DFT results

Q: What does PBE0@PBE give for Se (space group P21/c)?
A: The theoretical smallest direct gap is 2.663 eV.
In experiments on it, the optical gap is 2.2 eV (300 K, optical transmission).

Q: What does hybrid DFT (HSE06) give for B<sub>2</sub>NP (space group #156)?
A: The theoretical smallest direct gap is 1.810 eV.

Q: What does GW (G₀W₀@PBE) give for cubic O<sub>3</sub>W?
A: The theoretical smallest direct gap is 2.001 eV.
Experiment gives O3W (P21/c) a smallest direct gap of 3.5 eV (direct optical gap, photoelectrochemical).

Task: estimate the PBE0@PBE result for spinel Ga<sub>2</sub>MgO<sub>4</sub> (space group #227).
Answer: theoretical smallest direct gap 6.020 eV

Q: What does DFT-PBEsol give for O<sub>2</sub>Si (space group #46) ([100] axis strained uniaxially by -0.75%)?
A: The theoretical smallest direct gap is 5.938 eV.
In experiments on unstrained O2Si (P42/mnm), the optical gap is 8.75 eV (single crystal, 290 K, optical absorption threshold).

Q: What does DFT-PBEsol give for ZnS (space group P3m1) (+2.4% uniaxial strain along [1-100], other dimensions held)?
A: The theoretical smallest direct gap is 1.957 eV.
Experimentally, unstrained ZnS (zinc blende, F-43m) has a band gap of 3.7 eV.

Q: What does HSE06@PBE give for CdIn<sub>4</sub>Se<sub>8</sub>Zn (space group #5)?
A: The theoretical smallest direct gap is 1.632 eV.

Task: estimate the LDA (VWN) result for I<sub>2</sub>Li<sub>4</sub>Se<sub>2</sub>Sr (space group #123) ([110] axis strained uniaxially by +2%).
Answer: theoretical smallest direct gap 1.958 eV

Q: What does GW (G₀W₀@PBE) give for rutile HfO<sub>2</sub>?
A: The theoretical smallest direct gap is 5.517 eV.
In the lab, HfO2 (phase not stated) shows a smallest direct gap of 5.9 eV.

Task: estimate the PBE0@PBE result for In<sub>2</sub>LaN<sub>3</sub> (space group #164).
Answer: theoretical smallest direct gap 2.150 eV

Q: What does HSEsol give for O<sub>4</sub>SiTi (space group #187) ([1-100] axis strained uniaxially by +2%)?
A: The theoretical smallest direct gap is 5.756 eV.

Task: estimate the HSE06@PBE result for B<sub>5</sub>GaN<sub>5</sub>P (space group #38).
Answer: theoretical smallest direct gap 2.123 eV

Task: estimate the hybrid DFT (HSE06) result for 4H-CSi (space group #186) (biaxial ε<sub>∥</sub> = +1.6%, (11-20) plane).
Answer: theoretical smallest direct gap 4.254 eV
When unstrained CSi (3C, F-43m) is measured, the smallest direct gap is 5.8 eV (X5v-X1c critical point transition, assigned with band calculation, reflectivity).

Task: estimate the hybrid DFT (HSE06) result for lonsdaleite Ge.
Answer: theoretical smallest direct gap 0.402 eV

Task: estimate the GW (G₀W₀@PBE) result for 2H-AlCuO<sub>2</sub>.
Answer: theoretical smallest direct gap 3.435 eV

Q: What does hybrid DFT (HSE06) give for CaO<sub>6</sub>SrTi<sub>2</sub> (space group #121)?
A: The theoretical smallest direct gap is 3.822 eV.

Q: What does DFT-PBEsol give for GeMg<sub>4</sub>O<sub>8</sub>Si (space group #216)?
A: The theoretical smallest direct gap is 3.904 eV.

Q: What does hybrid DFT (HSE06) give for Cd2HgS2Se (space group P3m1) (+1.6% biaxial strain in the (0001) plane)?
A: The theoretical smallest direct gap is 0.868 eV.

Q: What does optB88-vdW give for BeSeTeZn (space group #156)?
A: The theoretical smallest direct gap is 1.505 eV.

Q: What does PBE0 give for AgGaSeS (space group I212121) (on the lattice of AgInSeS)?
A: The theoretical smallest direct gap is 1.961 eV.
Experiment gives AgGaSeS (alloy, I-42d) a band gap of 2.33 eV (nanostructure, UV-vis absorption edge extrapolation).

Q: What does GW (G₀W₀@PBE) give for wurtzite MgO (space group #186)?
A: The theoretical smallest direct gap is 5.712 eV.
Experiment gives MgO (Fm-3m) a band gap of 7.6 eV.

Q: What does HSE06@PBE give for As<sub>2</sub>S<sub>3</sub> (space group #2) ([100] axis strained uniaxially by -0.75%)?
A: The theoretical smallest direct gap is 2.661 eV.
When unstrained As2S3 (phase not stated) is measured, the smallest direct gap is 2.8 eV (single crystal, absorption).

Task: estimate the GW (G₀W₀@PBE) result for YGaAl2N4 (space group #156) (lattice parameters set to InGaAl2N4 values).
Answer: theoretical smallest direct gap 3.645 eV

Task: estimate the hybrid DFT (HSE06) result for LuN<sub>3</sub>Sc<sub>2</sub> (space group #71).
Answer: theoretical smallest direct gap 1.736 eV

Task: estimate the HSEsol result for HfO<sub>4</sub>Zr (space group #65).
Answer: theoretical smallest direct gap 5.210 eV

Task: estimate the PBE+D3 result for AuCl<sub>6</sub>Cs<sub>2</sub>In (space group #31).
Answer: theoretical smallest direct gap 0.928 eV

Task: estimate the PBE+D3(BJ) result for HfPtS4 (space group P2/m).
Answer: theoretical smallest direct gap 0.918 eV

Q: What does hybrid DFT (HSE06) give for CaO<sub>2</sub>Zn (space group #156) (biaxial ε<sub>∥</sub> = -4.5%, (11-20) plane)?
A: The theoretical smallest direct gap is 3.239 eV.

Task: estimate the DFT (LDA) result for Al<sub>3</sub>As<sub>2</sub>Sb (space group #119).
Answer: theoretical smallest direct gap 1.274 eV

Q: What does BLYP give for NaO<sub>4</sub>Tc (space group #88) (at a pressure of 3 GPa)?
A: The theoretical smallest direct gap is 2.668 eV.

Q: What does B3LYP give for CdFPSr (space group #129) (constrained to the BaCdPF lattice)?
A: The theoretical smallest direct gap is 2.049 eV.

Q: What does DFT (r2SCAN) give for ScPb2SbO6 (space group P4/mmm) (at 6 GPa)?
A: The theoretical smallest direct gap is 2.695 eV.